DFT results

SbOF [P21]; rVV10; cell parameter along the c axis: 6.195 Å; calculated density: 5.350 g/cm3; average nearest-neighbor distance ⟨dNN⟩: 2.062 Å; avg. distance from Sb to its 3 NNs: 2.078 Å
tetragonal Os-Ga-Al compound OsGaAl [I4mm, tetragonal]; RPA@r2SCAN; formation energy per atom: -0.41 eV/atom
hexagonal Ca-Mg compound Ca5Mg [P-6m2, hexagonal]; r2SCAN; formation energy per atom: 0.04 eV/atom
CdHgZn2Te3Se [Cm]; TASK; electron band mass: 0.11 m_e
monoclinic NiC2N2SeS [Cm, monoclinic], under uniaxial strain of -1.5% in the [010] direction; TASK; maximum site-projected spin moment: 1.461 μB
tetragonal magnesium indium aluminum selenide (MgInAlSe4) [I-4, tetragonal]; WC (remark: doubtful: it includes the strain energy of another functional's geometry); formation energy per atom: -0.83 eV/atom
monoclinic MnSbO2I [P21/m, monoclinic]; PBEsol (remark: not the ground state; doubtful); orientationally averaged effective hole mass (harmonic average): 1.540 m_e
tetragonal scandium germanide (Sc2Ge) [P4/nmm, tetragonal]; HSE12s; calculated VBM–CBM gap: 0.00 eV
half-Heusler ScRhTe, ε_biax = +1.5% in the (001) plane; r2SCAN; cell volume per atom: 20.9 Å3/atom
tetragonal cesium magnesium hydride (Cs2MgH4) [I4/mmm, tetragonal], ε_biax = -1.2% in the (100) plane; r2SCAN; cell parameter along the c axis: 14.67 Å; calculated density: 3.633 g/cm3; average nearest-neighbor distance ⟨dNN⟩: 2.305 Å; shortest Mg nearest-neighbour distance: 1.930 Å; longest Mg bond length in the first coordination shell: 2.161 Å; ε⊥ (normal to the (100) plane): 0.706 % [experiment: unstrained Cs2MgH4 (I4/mmm): a = 4.326, c = 14.76 Å (X-ray and neutron powder diffraction at ambient conditions)]
tetragonal lanthanum platinum silicide (LaPtSi3) [I4mm, tetragonal], keeping the LaPtGe3 lattice; PBEsol; lowest q = 0 optical phonon frequency ν_opt (minus sign if imaginary): 81.40 cm⁻¹
tetragonal titanium tin oxide (TiSnO4) [I-4m2, tetragonal]; PET-OMat-S+D3(BJ) (machine-learned potential); cell volume per atom: 12.9 Å3/atom
orthorhombic tantalum pentoxide [Cmmm, orthorhombic], relaxed from Cmmm; SevenNet-0+D3(BJ) (machine-learned potential); cell volume per atom: 14.0 Å3/atom [experiment: Ta2O5 (Pmmm): volume 12.73 Å³/atom (diffraction)]
K2Mg2AsSb [P4mm]; N12; calculated direct band gap: 0.872 eV
cubic Pd-Li compound Pd7Li [Fm-3m, cubic]; GFN1-xTB (tight binding); cell volume per atom: 15.3 Å3/atom
trigonal strontium magnesium phosphide (SrMg5P4) [P-3m1, trigonal]; PBEsol; mean long-wavelength refractive index: 2.944
rhombohedral ordered BaS0.5Te0.5 [R3m, rhombohedral]; LDA; formation energy per atom: -1.64 eV/atom
orthorhombic lead cadmium sulfide (PbCd2S3) [Imm2, orthorhombic], +4.5% [001] uniaxial strain, lateral dimensions fixed; PBEsol (remark: without LO-TO splitting); highest phonon wavenumber at q = 0 (without LO–TO splitting): 267 cm⁻¹
tetragonal ordered Si0.125Ge0.875 [I-42m, tetragonal]; GFN1-xTB (tight binding) (remark: doubtful: the gap is so narrow that the bands may be crossed or inverted); calculated direct band gap: 0.134 eV
rhombohedral PbBrI [R-3m, rhombohedral], under 2 GPa; HSE06+D3; volumetric strain: -11.51 %
orthorhombic HgBe3S2Se2 [Pmm2, orthorhombic], ε_biax = -0.8% in the (001) plane; LAK; strain energy per atom: 0.953 meV/atom; half-trace of the in-plane stress tensor (compression negative): -0.997 GPa
tetragonal Na2HgSiS4 [I-42m, tetragonal], keeping the Ag2HgSiS4 lattice; PET-OMat-S (machine-learned potential) (remark: without LO-TO splitting); highest phonon wavenumber at q = 0 (without LO–TO splitting): 524 cm⁻¹
Ga2Al5P7 [Imm2]; HSE06; formation energy per atom: -0.67 eV/atom
rhombohedral Hf2CSb [R-3m, rhombohedral], keeping the Ti2CSb lattice; r2SCAN; average nearest-neighbor distance ⟨dNN⟩: 2.372 Å; mean Hf-site bond distance (CN = 3): 2.206 Å
monoclinic MgCdSi2Sb2As2 [C2, monoclinic]; PBEsol; calculated VBM–CBM gap: 0.51 eV
rhombohedral magnesium germanium nitride [R-3m, rhombohedral]; LDA; orientationally averaged effective hole mass (harmonic average): 0.699 m_e
tetragonal Ba-Sr-Na compound Ba2SrNa [P4mm, tetragonal]; vdW-DF3-opt1; calculated VBM–CBM gap: 0.00 eV
BeHgCd2S4 [R3m]; LDA; orientationally averaged effective hole mass (harmonic average): 0.277 m_e
triclinic Li2Cd2BrCl5 [P1, triclinic]; MACE-MPA-0 (machine-learned potential); lowest q = 0 optical phonon frequency ν_opt (minus sign if imaginary): 57.24 cm⁻¹
K2HfCl2I4 [C2/m], +2.4% uniaxial strain along [001], other dimensions held; PBEsol; strain energy per atom: 1.451 meV/atom; uniaxial stress (tension positive): 0.508 GPa
tetragonal sodium indium sulfide (NaInS2) [I-42d, tetragonal]; HSE06; calculated direct band gap: 3.092 eV; orientationally averaged effective hole mass (harmonic average): 0.727 m_e
CuPt-type In0.5Al0.5P; r2SCAN; cell volume per atom: 23.0 Å3/atom